Simulation summary

At the DFT-r2SCAN level, LiLaOTe (P4/nmm) shows a volume of 21.7 Å³ per atom.
At the r²SCAN+rVV10 level, BrClZn (I212121, No. 24) shows a volume of 26.5 Å³ per atom.
According to DFT-r2SCAN, Y2TcH6 (Fm-3m) has a volume of 10.0 Å³ per atom.
At the DFT-r2SCAN level, Co2Ni2Be3Ge (R-3m) shows a volume of 9.5 Å³ per atom.
At the DFT-r2SCAN level, CsLi3F4 (P-62c) shows a volume of 15.3 Å³ per atom.
According to DFT-r2SCAN, BCaN (Cmcm, No. 63) has a volume of 12.6 Å³ per atom.
According to DFT-PBEsol, BaNbO6Ta (P-3, No. 147) has a volume of 15.4 Å³ per atom.
At the DFT-r2SCAN level, Al4K3Te8Tl (Cc, No. 9) shows a volume of 35.8 Å³ per atom.
In experiments on RbBO2 (R-3c), the volume is 16.12 Å³/atom (293 K, diffraction). At the DFT-r2SCAN level, RbBO2 (R-3m) shows a volume of 21.9 Å³ per atom.
At the r²SCAN+rVV10 level, FeH6Sr2 (Fm-3m, No. 225) shows a volume of 11.1 Å³ per atom.
At the DFT-r2SCAN level, MgTiO(PO4)F (Pna21) (no spin) shows a volume of 10.8 Å³ per atom.
According to DFT-r2SCAN, LuSm (Fd-3m, No. 227) has a volume of 31.2 Å³ per atom.
When TiO(SO4) (Pnma) is measured, the volume is 12.95 Å³/atom (298 K, diffraction). At the r²SCAN+D4 level, titanyl sulfate (TiO(SO4)) (P4/n, No. 85) shows a volume of 11.1 Å³ per atom.
According to r²SCAN+rVV10, KNdBi6 (Fm-3m) has a volume of 30.8 Å³ per atom.
According to DFT-r2SCAN, Rh2Tc (P-3m1, No. 164) has a volume of 13.9 Å³ per atom.
According to DFT-r2SCAN, Ba2SrWO6 (P21/c) has a volume of 15.8 Å³ per atom.